{"formula": "GaN3ScY", "sg": "Cm, no. 8", "case": "+4.5% (001) biaxial strain", "xc": "PBEsol", "first-shell N bond distance (max.) [Å]": 2.802, "perpendicular strain ε_⊥ along the (001) normal [%]": -3.036}
{"formula": "corundum-type Cr2O3", "case": "-2% (0001) biaxial strain", "measured": "unstrained Cr2O3 (R-3c): ordered moment 2.8 μB (for Cr, 4.2 K)", "xc": "PBEsol", "maximum local spin moment [μB]": 2.369, "energy difference ΔE with respect to the unstrained lattice [meV/atom]": 5.903, "average in-plane stress (tensile positive) [GPa]": -4.787}
{"formula": "GeIn2O7Si", "sg": "Cm, no. 8", "case": "+3% (001) biaxial strain", "xc": "r2SCAN", "remark": "doubtful", "hole effective mass (harmonic mean over directions) [m₀]": 7.020}
{"formula": "ordered TiGe0.5Si1.5", "sg": "C222, no. 21", "case": "+1.5% [001] uniaxial strain", "xc": "r2SCAN", "first-shell Ti bond distance (max.) [Å]": 2.812, "average lateral strain [%]": -0.236}
{"formula": "AlO2Rb", "sg": "Fd-3m, no. 227", "measured": "volume 15.47 Å³/atom (diffraction)", "xc": "RPBE", "volume [Å³ per atom]": 17.2}
{"formula": "AgBiIn", "sg": "Imm2, no. 44", "case": "-2% [010] uniaxial strain", "xc": "WC", "density of states within about 0.2 eV of the Fermi energy [states/eV per atom]": 0.436, "average Fermi velocity [10⁵ m/s]": 9.269}
{"formula": "AlO6ScY2", "sg": "P-6m2, no. 187", "xc": "r2SCAN", "remark": "doubtful: it includes the strain energy of another functional's geometry", "ΔE_f [eV/atom]": -3.73}
{"formula": "Sr3IrCrO6", "sg": "R-3c", "xc": "r2SCAN", "maximum local spin moment [μB]": 2.910}
{"formula": "MoS4Ta", "sg": "P-6m2, no. 187", "case": "-3.6% (0001) biaxial strain", "xc": "r2SCAN", "computed E_g [eV]": 0.00}
{"formula": "ordered Sn0.5Ge0.5O2", "sg": "Cmmm, no. 65", "xc": "revPBE", "remark": "without LO-TO splitting", "top zone-centre optical mode [cm-1]": 725}
{"formula": "Ba2BiS6Ta", "sg": "Fm-3m, no. 225", "case": "under 8 GPa pressure", "xc": "PBEsol", "a-axis length [Å]": 9.823, "volumetric mass density [g/cm3]": 6.005, "average nearest-neighbor distance [Å]": 2.595, "distance from sulfur to the closest atom in its first coordination shell [Å]": 2.349, "first-shell S bond distance (max.) [Å]": 2.563, "dilatation ΔV/V [%]": -8.994}
{"formula": "ReSSe", "sg": "R3m", "xc": "PBE+D3(BJ)", "density of states within about 0.2 eV of the Fermi energy [states/eV per atom]": 0.690, "average Fermi velocity [10⁵ m/s]": 3.520, "G_H [GPa]": 32.80, "polycrystalline Young's modulus (Hill) [GPa]": 82.37, "elastic modulus C11 [GPa]": 148.7, "elastic modulus C12 [GPa]": 9.44}